DFT results

Calculations on the (100) surface of K2TlPO4 in Imm2 (14.2 Å film) with SCAN+rVV10 yield an electron affinity χ of 2.73 eV.
Calculations on Fe1 Ni2 in I4$_1$/amd with PBEsol (remark: without LO-TO splitting) yield a top zone-centre optical mode of 291 cm-1.
With HSE06, we obtain for As-site Te (site 2 of 3) in Al2 As5 Ga4 P1 in R3 (on 1 of 20 sublattice sites) (remark: doubtful: it includes the strain energy of another functional's geometry) an energy of substitution of 1.42 eV.
Calculations on Lu substituting for Sc in Sc2HfIn in P4/mmm (1 in 16) with HSE06 yield a mean density of states in a window of roughly ±0.4 eV centred on E$_F$ of 0.743 states/eV per atom.
With vdW-DF-cx, we obtain for the (11$\bar{2}$0) surface of C3 Nb1 Ta2 W1 in R3m (4.6 Å thin film) a calculated bandgap energy of 0.00 eV.
Calculations on the (100) surface of Ag2 Ca1 Ge1 S4 in I222 (16.9 Å thin film) with r²SCAN+D3(BJ) yield an E$_{vac}$ − E$_{VBM}$ of 5.35 eV.
Calculations on the (100) surface of Al5 As1 P1 Sb3 in Imm2 (8.4 Å thin film) with HSE06 yield a surface formation energy of 0.67 J/m^2.
With LDA, we obtain for the (101) surface of Nb2Si in I4/mcm (7.8 Å film) (remark: doubtful: it includes the strain energy of another functional's geometry) a surface formation energy of 2.72 J/m^2.
Calculations on Ce1 Cl6 Cs2 in P$\bar{3}$m1 with HSE06 yield a lattice parameter along the a axis of 7.610 Å, a c-axis lattice parameter of 6.216 Å, a ρ of 3.295 g/cm3, an average nearest-neighbor distance of 2.876 Å and a separation of the closest pair of atoms of 2.609 Å. In experiments on it, a = 7.476, c = 6.039 Å (diffraction).
Calculations on the (100) surface of Sr2Sc2Bi2S in I4/mmm (4.9 Å film) with PBEsol yield a calculated bandgap energy of 0.00 eV.
Calculations on the (110) surface of Ag2 In1 Zr1 in P4mm (9.0 Å thin film) with r2SCAN yield an E$_{vac}$ − E$_F$ of 4.03 eV.
Calculations on B-site S in AlB2-type TiB$_2$ (on 1 of 16 sublattice sites) with PBEsol yield an energy of substitution of 4.05 eV.
Calculations on a neutral Ga vacancy (site 1 of 2) in In3Ga2Al2As7 in P1 (28-atom cell, from the pure elements) with PET-MAD-S 1.6 (machine-learned potential) yield an energy of formation of 3.81 eV.
Calculations on Cd1 K2 Si1 Te4 in I$\bar{4}$2m with HSE06 yield a lattice parameter along the a axis of 8.666 Å, a c-axis lattice parameter of 7.243 Å, a ρ of 4.452 g/cm3, an average nearest-neighbor distance of 2.843 Å and a separation of the closest pair of atoms of 2.535 Å.
With HSE06, we obtain for Cd-site Sn in Cd1 Cu2 Ge1 Te4 in I$\bar{4}$2m (on 1 of 5 sublattice sites) (remark: doubtful) a calculated maximum bandgap in the neighbourhood of the Fermi energy of 0.789 eV and a calculated energy gap between occupied and unoccupied states of 0.789 eV.
Calculations on the (10$\bar{1}$0) surface of Bi2 Li3 Nd1 in P$\bar{3}$m1 (4.0 Å thin film) with PBEsol (remark: doubtful) yield a spin polarisation of the electronic states near the Fermi level of 67.29 %.
Calculations on the (100) surface of Au6 Hf2 Ru1 in C2/m (12.0 Å thin film) with HSE06 yield an E$_{vac}$ − E$_F$ of 4.33 eV.
Calculations on Ca4 Mg3 in R$\bar{3}$ with HSEsol yield a calculated bandgap energy of 0.00 eV.
Calculations on a (110) surface slab of Nb1 Ta1 V1 W1 (roughly 11 angstroms thick) with r2SCAN yield an E$_{vac}$ − E$_F$ of 4.77 eV.
With PET-OMat-S (machine-learned potential), we obtain for the (100) surface of V7Ru in I4/mmm (4.2 Å film) a surface formation energy of 2.59 J/m^2.
With r²SCAN+SOC, we obtain for the (110) surface of In5 S7 in C2/m (3.6 Å thin film) a mean density of states in a window of roughly ±0.2 eV centred on E$_F$ of 0.403 states/eV per atom.
Calculations on a neutral In vacancy (site 2 of 2) in Al2 Ga1 In3 Sb6 in P2 (24-atom supercell, elemental reference states) with HSE06 (remark: doubtful: it includes the strain energy of another functional's geometry) yield an energy of formation of 3.09 eV.
Calculations on CaAu2In2 in I4/mmm with HISS yield a mean density of states in a window of roughly ±0.2 eV centred on E$_F$ of 0.402 states/eV per atom.
Calculations on Ca1 P1 Zr1 in P4/nmm with PBEsol (remark: without LO-TO splitting) yield a top zone-centre optical mode of 283 cm-1.
With PBEsol+D3, we obtain for Zn-site Cu (site 6 of 6) in Cd1 S2 Te2 Zn3 in Cm (on 1 of 12 sublattice sites) (remark: doubtful: it includes the strain energy of another functional's geometry) an energy of substitution of 0.96 eV.
Calculations on Zn substituting for Al in TiNi2Al in P63/mmc (1 in 8) with LDA yield a mean density of states in a window of roughly ±0.4 eV centred on E$_F$ of 0.707 states/eV per atom.
Calculations on the (11-20) surface of Be6NiZn in R-3m (5.5 Å film) with HSE12 yield an E$_{vac}$ − E$_F$ of 5.06 eV.
With r2SCAN, we obtain for vanadium-site Fe in N4 Ti1 V1 Zr2 in R3m (on 1 of 4 sublattice sites) (remark: doubtful: the cells may be in different spin or electronic states, so their differences needn't come from the stated change) a mean density of states in a window of roughly ±0.4 eV centred on E$_F$ of 0.394 states/eV per atom.
With TM, we obtain for Ta-site Sb (next to 6 N) in C1 N5 Nb4 Ta2 in Pmm2 (on 1 of 8 sublattice sites) a mean density of states in a window of roughly ±0.4 eV centred on E$_F$ of 0.300 states/eV per atom.
Calculations on the (101) surface of Ag2 Be1 I4 in I$\bar{4}$2m (5.6 Å thin film) with r2SCAN yield an E$_{vac}$ − E$_{VBM}$ of 6.22 eV.
Calculations on Cd2 Cu4 Se7 Si2 Te1 in Cm with PET-MAD-S 1.6 (machine-learned potential) yield an E$_f$ of -0.34 eV/atom.
With HSE06, we obtain for a neutral Te-on-Ge antisite in Y3GeTe2 in P-3m1 (24-atom cell) a mean density of states in a window of roughly ±0.4 eV centred on E$_F$ of 0.348 states/eV per atom.